Comparing methods with experiment: band gap

Ta3Be2 (P4/mbm). Measurements give 0 eV (tetragonal, a metal, no gap). Calculations give 0.00 eV with r²SCAN, 0.00 eV with DFT-LDA and 0.00 eV with GGA-PBEsol.

Cu2Sb (P4/nmm). Measurements give 0 eV (a metal, no gap). Calculations give 0.00 eV with DFT-LDA, 0.00 eV with GGA-PBE and 0.00 eV with GGA-PBEsol.

Pb4Ga4GeS12 (P-421c). In the lab it is 2.35 eV (tetragonal, approximate) and 2.28 eV (optical absorption edge). Calculations give 2.68 eV with r²SCAN, 2.13 eV with GGA-PBEsol and 3.20 eV with HSE.

LaNi2Ge2 (I4/mmm). Experiment gives 0 eV (a metal, no gap). Calculations give 0.00 eV with HSE, 0.00 eV with GGA-PBE and 0.00 eV with GGA-PBEsol.

K3Cu3Th2S7 (Cmcm). In the lab it is 2.49 eV (optical gap, at an unstated temperature, by optical spectroscopy). Calculations give 2.32 eV with HSE, 1.23 eV with DFT-LDA and 1.27 eV with GGA-PBEsol.

BaYSi4N7 (P63mc). Experiment gives 4.9 eV (optical gap, for creating an exciton, at an unstated temperature, by diffuse reflectance). Calculations give 4.24 eV with HSE, 3.45 eV with r²SCAN and 3.47 eV with r2SCAN+rVV10.

Tl2HgGeSe4 (I-42m). In the lab it is 1.28 eV (tetragonal I-42m, 300 K, optical absorption). Calculations give 1.04 eV with DD-RSH-CAM with spin-orbit coupling, 1.17 eV with HSE and 1.10 eV with r²SCAN.

Ba3SiSe5 (Pnma). Experiment gives 2.58 eV (orthorhombic). Calculations give 3.10 eV with HSE and 2.62 eV with r2SCAN+rVV10.